GaAlO$_{3}$(11$\bar{2}$0) surface (R3c, No. 161), 4.9-Å-thick slab
functional: PBEsol+D3
remark: doubtful: it includes the strain energy of another functional's geometry
surface energy: 2.1 J/m2

Li$_{4}$AgCuSb$_{2}$(11$\bar{2}$0) surface (R3m, No. 160), 6.9-Å-thick slab
functional: vdW-DF-C09
remark: doubtful: it includes the strain energy of another functional's geometry
surface energy: 0.8 J/m2

Nb$_{2}$CSn MAX phase (P6$_{3}$/mmc, No. 194), neutral C$_{\mathrm{i}}$ defect, 32 atoms per supercell
functional: r2SCAN
density of states within about 0.4 eV of the Fermi level: 0.475 states/eV per atom

InGaSSe (R3m)
functional: PBE+D3(BJ)
elastic constant C13: 11.71 GPa
elastic constant C33: 36.98 GPa
elastic constant C44: 11.60 GPa

MgZnO2 (R3m), (11-20) surface, 6.5 Å film
functional: r2SCAN+rVV10
ionization energy: 5.7 eV

ordered Rb$_{0.5}$Na$_{0.5}$HO (Pm, No. 6), N$_{\mathrm{O}}$ defect (6-fold site), site fraction 1/12
functional: HSE06@PBE
calculated gap between filled and empty levels: 2.922 eV
net spin moment of the cell: 1 μB
largest spin moment on one atom: 0.311 μB

Fe3MnPtNi (P4mm), (110) surface, 7.2 Å film
functional: r2SCAN
remark: doubtful
work function: 4.7 eV

rocksalt lead monoselenide (Fm$\bar{3}$m, No. 225)
functional: SevenNet-0 (machine-learned potential)
highest zone-centre vibration of the computed cell: 47.88 cm⁻¹

rocksalt titanium(IV) carbide(001) surface, 12.9-Å-thick slab
functional: BLYP
work function: 4.3 eV
measured: work function = 3.8 eV ((001) face, experiment quoted from Oshima et al.)

ordered Li$_{3}$SbSe$_{0.5}$S$_{2.5}$ (P1, No. 1)
functional: PBE
remark: doubtful
mean electron mass: 0.78 m_e

Ni$_{3}$Al$_{4}$(001) surface (C2/m, No. 12), 12.4-Å-thick slab
functional: PBEsol
mean distance to the nearest neighbour: 2.413 Å
distance between the film's outermost nuclei: 10.97 Å
shortest distance between two atoms: 2.315 Å

In$_{4}$Sn(010) surface (C2/m, No. 12), 3.6-Å-thick slab
functional: LDA
remark: doubtful: it includes the strain energy of another functional's geometry
surface energy: 0.6 J/m2

Li$_{2}$TaSbO$_{6}$(11$\bar{2}$0) surface (R$\bar{3}$, No. 148), 10.3-Å-thick slab
functional: PBEsol
ionization energy: 7.2 eV

MnBi2Te4 (R-3m), sheet, 1 layer
functional: LDA
largest spin moment on one atom: 4.210 μB

cubic zirconium(III) nitride(110) surface, 11.2-Å-thick slab
functional: SevenNet-0 (machine-learned potential)
surface energy: 2.1 J/m2

ordered Sc$_{0.5}$Al$_{0.5}$N (C2/m, No. 12), neutral Vac$_{\mathrm{Al}}$ defect (site 2 of 2), 24-atom host supercell, chemical potentials taken from the elemental phases
functional: r2SCAN
defect formation energy: 8.2 eV

BiSbSe$_{2}$Te (P2/m, No. 10), P$_{\mathrm{Se}}$ defect (next to 1 Bi and 2 Sb), 25% P substitution
functional: PBE+D3(BJ)
lattice constant a: 7.140 Å
lattice constant b: 4.074 Å
lattice constant c: 9.839 Å
mean distance from the doped site to its 3 nearest neighbours: 2.706 Å
change in volume per atom: -4.615 %

ordered Cs$_{0.75}$Rb$_{0.25}$Cl (Im$\bar{3}$m, No. 229)
functional: r2SCAN
hole mass (harmonic mean over directions): 1.318 m_e

Ga$_{3}$PAsSb(100) surface (Imm2, No. 44), 10.1-Å-thick slab
functional: r2SCAN
electron affinity: 4.2 eV

LiTiO$_{2}$(001) surface (I4$_{1}$/amd, No. 141), 4.2-Å-thick slab
functional: PBEsol
density of states within about 0.2 eV of the Fermi level: 0.316 states/eV per atom

RbKS$_{3}$ (Cmc2$_{1}$, No. 36)
functional: MACE-MPA-0+D3(BJ) (machine-learned potential)
bulk modulus: 20 GPa

ilmenite-type MnSnO3 (R-3), neutral O interstitial, 40-atom cell, from the pure elements
functional: PBE
defect formation energy: 1.9 eV

TaW (Cmmm), (010) surface, 4.6 Å film
functional: PBE
work function: 4.7 eV

ordered Ga$_{0.4}$Al$_{0.6}$As(11$\bar{2}$0) surface (Cm, No. 8), 8.0-Å-thick slab
functional: PBEsol
ionization energy: 5.2 eV

chalcopyrite silver indium ditelluride
functional: revTPSS
remark: doubtful: it includes the strain energy of another functional's geometry
energy of formation: -0.2 eV/atom
measured: formation enthalpy = -115.1 kJ/mol (powder, 298 K, solid-state EMF at 420-489 K)

Y3SiF5 (P-62m), neutral Y vacancy, 27-atom cell, from the pure elements
functional: LDA
remark: doubtful: it includes the strain energy of another functional's geometry
defect formation energy: 2.1 eV

ZrGa2-type TiAl$_{2}$(010) surface, 12.2-Å-thick slab
functional: revPBE
work function: 3.9 eV

Si$_{4}$GeC$_{3}$ (P$\bar{4}$3m, No. 215)
functional: LDA
remark: doubtful
density of states within about 0.4 eV of the Fermi level: 0.096 states/eV per atom

Ti$_{3}$VMn$_{4}$B$_{4}$ (Amm2, No. 38)
functional: PBEsol
mean distance from Ti to its 15 nearest neighbours: 2.581 Å

Zr$_{4}$CN$_{3}$ (Pmmm, No. 47), neutral Vac$_{\mathrm{N}}$ defect (site 1 of 2), 32 atoms per supercell
functional: PBE
mean outward shift of the defect site's first shell of neighbours: 0.070 Å
largest shift of a host atom: 0.091 Å

ordered CdHg$_{2}$SnTe$_{3.5}$S$_{0.5}$ (I4/mmm, No. 139)
functional: PBE
density of states within about 0.4 eV of the Fermi level: 0.363 states/eV per atom

In2TeSe (Cm), sheet, 1 layer
functional: LDA
remark: doubtful: it includes the strain energy of another functional's geometry
energy of formation: -0.4 eV/atom